ZnO (zinc oxide) in F4̄3m, no. 216 (under +3.6% shear between [001] and [110]) was studied in MACE-MPA-0 (machine-learned potential), where its energy relative to the unstrained structure equals 3.279 meV atom⁻¹ and its shear stress component equals 2.365 GPa. Within PBEsol+U, CaBaTi2O6 in P4/mmm is found to have a volume of 12.2 A^3/atom. Within r2SCAN meta-GGA, rutile NiF2 in P42/mnm (+1.6% biaxial strain in the (001) plane, other dimensions held) (remark: doubtful) is found to have a shortest Ni nearest-neighbour distance of 2.019 angstrom and a largest Ni–ligand distance in the first coordination shell of 2.021 angstrom. Within r2SCAN meta-GGA, ScInGa₂O₆ in R3, no. 146 is found to have a CBM effective mass of 0.31 m0. GeSiN₂O in Cm, no. 8 (biaxially strained by -1.5% in the (100) plane) was studied in DFT (PBEsol), where its largest Ge–ligand distance in the first coordination shell equals 1.838 angstrom and its perpendicular strain ε⊥ along the (100) normal equals 0.302 %. CaFeSi2O6 in C2/c (-1% biaxial strain in the (100) plane) was studied in DFT (PBEsol), where its lattice parameter a equals 9.986 angstrom, its cell length b equals 8.746 angstrom, its c equals 5.127 angstrom, its calculated density equals 3.781 g/cm³, its average nearest-neighbour interatomic distance equals 1.736 angstrom and its shortest O nearest-neighbour distance equals 1.598 angstrom. In experiments on CaFeSi2O6 (C2/c), a = 9.845, b = 9.029, c = 5.245 Å (single crystal, 298 K, single-crystal X-ray diffraction, on the paper's own axes). In experiments on unstrained CaFeSi2O6 (hedenbergite, C2/c), the density is 3.538 g/cm³. Fe2Au3Ni3 in P-4m2 was studied in EAM (force field), where its Voigt–Reuss–Hill shear modulus equals 36.99 GPa, its E_VRH equals 101.8 GPa, its elastic modulus C11 equals 157.3 GPa, its elastic modulus C12 equals 126.0 GPa, its elastic modulus C13 equals 123.8 GPa and its elastic modulus C33 equals 170.8 GPa. Within r2SCAN meta-GGA, RuCuAl₄ in P4/mmm, no. 123 is found to have a calculated density of 4.586 g/cm³, an average nearest-neighbour interatomic distance of 2.520 angstrom, a lattice parameter a of 4.273 angstrom, a c of 5.404 angstrom and a Ru-site bond length averaged over the 10 nearest neighbours of 2.553 angstrom. PbGe₂SiO₈ in C2, no. 5 (+1% strain applied along the [100] axis) was studied in revTPSS, where its theoretical bandgap energy equals 1.84 eV. Within HSE06@PBE, Sr2PdO3 in Immm is found to have a theoretical lowest direct band-gap energy E_dir of 2.232 eV. PbSi₄C₅ in I4̄, no. 82 was studied in GFN1-xTB (tight binding), where its orientationally averaged effective hole mass (harmonic average) equals 0.841 m0, its Voigt–Reuss–Hill shear modulus equals 118.5 GPa, its E_VRH equals 292.9 GPa, its elastic modulus C11 equals 318.1 GPa and its elastic modulus C12 equals 105.5 GPa. Within r2SCAN meta-GGA, HfTaNb4N6 in Pm (-2.4% uniaxial strain along [010]) is found to have a largest Nb–ligand distance in the first coordination shell of 2.263 angstrom and a mean transverse strain ε_trans of 0.574 %. KLiTa₂O₆ in Cmmm, no. 65 was studied in DFT (PBE), where its Voigt–Reuss–Hill shear modulus equals 105.2 GPa, its E_VRH equals 254.0 GPa, its νH equals 0.207, its polycrystalline longitudinal sound velocity equals 6.576 km/s and its vt (polycrystal) equals 3.999 km/s. Within HSE06@PBE, Al₂Sn₂O₇ in C2/m, no. 12 is found to have a theoretical bandgap energy of 3.47 eV. A 2D sheet of GaSBr was studied in DFT (PBEsol), where its orientationally averaged effective hole mass (harmonic average) equals 0.432 m0. Cr₂WMoN₄ in Pmm2, no. 25 (biaxially strained by -0.75% in the (001) plane) was studied in DFT (PBEsol), where its lattice parameter a equals 2.776 angstrom, its cell length b equals 5.381 angstrom, its c equals 4.798 angstrom, its calculated density equals 10.19 g/cm³, its average nearest-neighbour interatomic distance equals 2.069 angstrom and its shortest N nearest-neighbour distance equals 2.056 angstrom. Within DFT (PBE), MoFe₂Al in I4/mmm, no. 139 is found to have an E_f of -0.21 eV/atom. Within HSE06@PBE, beta-gallium nitride (+1.5% strain applied along the [111] axis) is found to have a theoretical bandgap energy of 2.63 eV. In the lab, unstrained GaN (zincblende, F-43m) shows a band gap of 3.3 eV (0 K, direct). Within DFT (PBEsol), greenockite (cadmium sulfide) (+1.2% strain applied along the [0001] axis) is found to have an energy relative to the unstrained structure of 0.729 meV atom⁻¹ and a uniaxial stress σ (positive in tension) of 0.803 GPa. Within DFT (PBE), Sn₃S₂Se in P3̄m1, no. 164 (under +3.6% shear between [0001] and [11̄00]) is found to have an energy relative to the unstrained structure of 4.790 meV atom⁻¹ and a shear stress component of 1.659 GPa. Within DFT (PBEsol), HfTi₂NbN₄ in Pmm2, no. 25 (pressurized to 3 GPa) is found to have a theoretical bandgap energy of 0.00 eV. Ce₂YScO₆ in P3m1, no. 156 (pressurized to 4 GPa) was studied in CHGNet 0.3.0 (machine-learned potential), where its volume equals 13.6 A^3/atom. Within DFT (PBEsol), Hf₂TiVO₈ in Cm, no. 8 (biaxially strained by +3.6% in the (001) plane) is found to have a largest V–ligand distance in the first coordination shell of 1.667 angstrom and a perpendicular strain ε⊥ along the (001) normal of -1.945 %. SrCaTiSnO6 in P4mm was studied in rigid-ion Morse (force field) (remark: without LO-TO splitting), where its highest phonon wavenumber at q = 0 (without LO–TO splitting) equals 798 cm-1.